DFT results

When C4H9PO4Se [Pc] is calculated with GW (G0W0@HSE06), the computed smallest direct gap is 7.287 eV.
When Cd3HgZnS5 [R3m] is calculated with evGW0@r2SCAN, the computed smallest direct gap is 1.519 eV.
When C6H3Cl3 [C2/c] (at 4 GPa) is calculated with r2SCAN+rVV10, the computed smallest direct gap is 3.299 eV.
In experiments on TiO2 (anatase, I41/amd), the smallest direct gap is 3.5 eV. When ramsdellite TiO2 [Pnma] is calculated with QSGW, the computed smallest direct gap is 5.298 eV.
When Ga2 S1 Se1 Te1 [Pm] is calculated with N12-SX, the computed smallest direct gap is 1.157 eV.
When Cd3PbSeTe3 [P3m1] is calculated with GW (G0W0@HSE06), the computed smallest direct gap is 1.580 eV.
Experimentally, unstrained Ga0.5In0.5P (alloy, F-43m) has a band gap of 1.9 eV (298 K, direct, random alloy (disordered Ga/In)). We ran PBEsol+D3(BJ) on Ga1 In1 P2 [P3m1] (-4.5% biaxial strain in the (0001) plane) and found that its computed smallest direct gap is 0.646 eV.
When beta-acetonitrile (C2H3N) [Cmc2_1] (at 6 GPa) is calculated with rVV10, the computed smallest direct gap is 5.733 eV.
Measurements on unstrained Ta2O5 (Amm2) find a band gap of 4.0 eV (powder, diffuse reflectance). We ran MS2 on B-Ta2O5 [C2/c] (+2% biaxial strain in the (100) plane) and found that its computed smallest direct gap is 3.457 eV.
We ran hybrid DFT (HSE06) on KBiSeTe [R3m] and found that its computed smallest direct gap is 1.970 eV.
When ZrGeO4 [R-3m] is calculated with PBE0@PBE, the computed smallest direct gap is 4.193 eV.
In experiments on unstrained Ca3 O1 Si1 (Imma), the band gap is 0.87 eV (powder, diffuse reflectance). When Ca3 O1 Si1 [Imma] (+1% uniaxial strain along [100]) is calculated with HSEsol, the computed smallest direct gap is 0.525 eV.
When chalcopyrite-type CuPN2 (-0.8% biaxial strain in the (100) plane) is calculated with GW (G0W0@HSE06), the computed smallest direct gap is 3.718 eV.
When C52H46O4 [P-1] is calculated with TM, the computed smallest direct gap is 2.024 eV.
When CaWO4 [P2/c] is calculated with DFT (r2SCAN), the computed smallest direct gap is 3.959 eV.
When Ag1 Cu1 F2 Pb2 S2 [P-4m2] is calculated with GW (G0W0@PBE), the computed smallest direct gap is 1.872 eV and the median energy of the optical transitions is 4.902 eV.
We ran HSE06+D3 on C30H18 [P2_1/c] and found that its computed smallest direct gap is 3.331 eV and its hole mass (harmonic mean over directions) is 1.456 m_e.
We ran TASK on C12H12N2Se2 [P-1] (at 3 GPa) and found that its computed smallest direct gap is 2.570 eV.
When C14H18Ag2Cl4N2 [C2/m] (+3% biaxial strain in the (001) plane) is calculated with HISS, the computed smallest direct gap is 1.980 eV and the hole mass (harmonic mean over directions) is 3.640 m_e.
We ran sX-LDA on Ba1 Pb4 S5 [Immm] (on the lattice of BaPb4Se5) and found that its computed smallest direct gap is 1.496 eV.
When CdAl2O4 [P21/m] (+1% biaxial strain in the (001) plane) is calculated with TASK, the computed smallest direct gap is 4.301 eV.
When X2-scandium oxyorthosilicate (+0.75% biaxial strain in the (001) plane) is calculated with hybrid DFT (HSE06), the computed smallest direct gap is 6.332 eV.
We ran HSE12s on Ca1 Se4 Sr1 [P4/nbm] (on the lattice of SrCaTe4) and found that its computed smallest direct gap is 2.180 eV and its median energy of the optical transitions is 5.706 eV.
When C4H6N4O3S2 [P-1] (-1.5% biaxial strain in the (100) plane, other dimensions held) is calculated with HSE06+D3(BJ), the computed smallest direct gap is 4.474 eV.
When F1 H4 Na5 [R-3m] (+1% biaxial strain in the (0001) plane, other dimensions held) is calculated with DFT-PBEsol, the computed smallest direct gap is 4.103 eV.
When C6H18Br2N2Pd [C2/m] (on the lattice of C6H18Cl2N2Pd) is calculated with GLLB-SC, the computed smallest direct gap is 3.370 eV.
When Bi1 Cu1 Li2 S4 [Pc] is calculated with LC-ωPBE, the computed smallest direct gap is 5.553 eV.
We ran PBE0 on LiAgIn2Se4 [I-4] and found that its computed smallest direct gap is 2.429 eV.
We ran hybrid DFT (HSE06) on Cd2 Ga1 Li1 S4 [I-42m] and found that its computed smallest direct gap is 3.082 eV.
When Ag1 F6 Pt1 Rb1 [P312] is calculated with DD-r2SCANH, the computed smallest direct gap is 6.699 eV.
We ran vdW-DF3-opt1 on CaTiP2O8 [C2/m] and found that its computed smallest direct gap is 2.471 eV.
We ran DFT (LDA) on C1 O8 Rb3 V1 [Cm] and found that its computed smallest direct gap is 2.371 eV.